Calculations on MgMnSi in P4/nmm with rVV10 (remark: not the ground state) yield a magnetic moment per atom of 0.57 μB/atom.

With r2SCAN+D3(BJ), we obtain for TaSe2 in R-3m (+2% biaxial strain in the (0001) plane) a minimum optical phonon frequency ω_min at the Γ point (imaginary modes negative) of 147.5 cm^-1.

Calculations on Au2N2C2SO in Pm ((001) in-plane biaxial strain of +2%) with HSE06+D3 yield a calculated Eg^dir of 3.382 eV.

Calculations on Ge3C in P3m1 with r2SCAN+rVV10 yield a volume of 17.1 Å³ per atom.

Calculations on zinc-blende InN (under an applied pressure of 7.5 GPa) with r²SCAN yield a volume of 14.9 Å³ per atom. When InN (P63mc) at ambient pressure is measured, the volume is 15.39 Å³/atom (diffraction).

With r²SCAN, we obtain for PbCd3Se4 in I-42m a volume of 31.4 Å³ per atom.

With WC, we obtain for HfPtGe2 in P4/nmm a near-Fermi-level density of states (DOS, window half-width ≈ 0.2 eV) of 0.492 states/eV per atom.

With HSE06, we obtain for chalcopyrite CuGaTe2 (uniaxial ε_[001] = +1.5%, ε⊥ = 0) an average nearest-neighbour interatomic distance of 2.621 angstrom, a distance from tellurium to the closest atom in its first coordination shell of 2.609 angstrom and a maximum distance from Te to its first-shell neighbors of 2.654 angstrom.

With r²SCAN, we obtain for TiVSi in P4/nmm (remark: without LO-TO splitting) a highest phonon wavenumber at q = 0 (without LO–TO splitting) of 413 cm^-1.

Calculations on InGaBP3 in P3m1 (-1% [0001] uniaxial strain) with WC yield a calculated band gap of 0.18 eV.

Calculations on Cu2GeSTe2 in Imm2 with vdW-DF-cx yield a near-Fermi-level density of states (DOS, window half-width ≈ 0.2 eV) of 0.271 states/eV per atom.

Calculations on AgCuIn2Te4 in I-42m with r2SCAN+D3(BJ)-ATM yield a formation energy from the elements of -0.34 eV per atom.

With HSE06+D3(BJ), we obtain for 1T-VSe2 a volume of 19.0 Å³ per atom.

With PBEsol, we obtain for WVC2 in Pmm2 a polycrystalline shear wave velocity of 4.296 km/s and a Debye characteristic temperature from elastic data of 666.4 K.

With r²SCAN, we obtain for SnGe8C3 in Pmm2 a mass density of 5.612 g/cm^3, an average nearest-neighbour interatomic distance of 2.218 angstrom, a cell length a of 3.577 angstrom, a cell length b of 3.765 angstrom, a cell length c of 16.16 angstrom and a mean bond length between the C site and its 4 nearest neighbours of 2.085 angstrom.

With PBEsol, we obtain for La4Y2SnSiC2 in I4/mmm a volume of 25.2 Å³ per atom.

With BEEF-vdW, we obtain for VB2 in R-3m (in the unit cell of CrB2) a near-Fermi-level density of states (DOS, window half-width ≈ 0.2 eV) of 0.181 states/eV per atom.

With PBEsol, we obtain for K2NaH2F in Cmcm an εs of 33.6.

With PET-MAD-S 1.6+D3(BJ) (machine-learned potential), we obtain for NaBiSeTe in R3m (remark: without LO-TO splitting) a highest phonon wavenumber at q = 0 (without LO–TO splitting) of 157 cm^-1.

Calculations on FeSi2 in Fm-3m with LDA yield a volume of 12.4 Å³ per atom. In experiments on FeSi2 (P4/mmm), the volume is 12.47 Å³/atom (diffraction).

With PBEsol, we obtain for In2Al2NSb3 in P-4m2 a minimum optical phonon frequency ω_min at the Γ point (imaginary modes negative) of 33.97 cm^-1.

Calculations on CdZn3Hg2S5Se in Cm (+2.4% biaxial strain in the (001) plane) with r2SCANh+SOC yield a calculated Eg^dir of 1.378 eV, a total energy per atom referenced to zero strain of 9.365 meV/atom and an average in-plane stress (tensile positive) of 2.709 GPa.

With r²SCAN, we obtain for SnZrSi2O7 in C2 a cell length a of 7.020 angstrom, a cell length b of 8.729 angstrom, a cell length c of 4.664 angstrom, a mass density of 4.466 g/cm^3, an average nearest-neighbour interatomic distance of 1.724 angstrom and an angle β between the conventional lattice vectors a and c of 100.3 degrees.

Calculations on TlAlSSe in Pm with vdW-DF2 yield a volume of 30.0 Å³ per atom.